Computed values

## orthorhombic zinc sulfate (Pnma, No. 62), uniaxially strained by -1.6% along [010]
PET-OMAD-S+D3(BJ) (machine-learned potential) results
total energy per atom referenced to zero strain: 0.776 meV atom⁻¹
uniaxial stress σ (positive in tension): -1.422 GPa

## β-zinc pyrophosphate (C2/m, No. 12), at a pressure of 3 GPa
SevenNet-0 (machine-learned potential) results
average volume per atom: 10.9 Å³ per atom
measured: Zn2P2O7 (C2/c) at ambient pressure: volume = 11.02 Å³/atom (350 K, diffraction)